Computed values

Q: What does PET-OMat-S+D3(BJ) (machine-learned potential) give for GeSiO4 (Cmmm, No. 65) (-1.5% biaxial strain in the (001) plane)?
A: The E(ε) − E(0) is 5.527 meV/atom and the average in-plane stress (tensile positive) is -7.022 GPa.

As measured, SnCs2GeBr6 (alloy, Pm-3m) has a band gap of 1.9 eV (diffuse reflectance).
Q: What does PBEsol give for SnCs2GeBr6 (P4/m, No. 83)?
A: The calculated minimum direct band gap is 0.201 eV.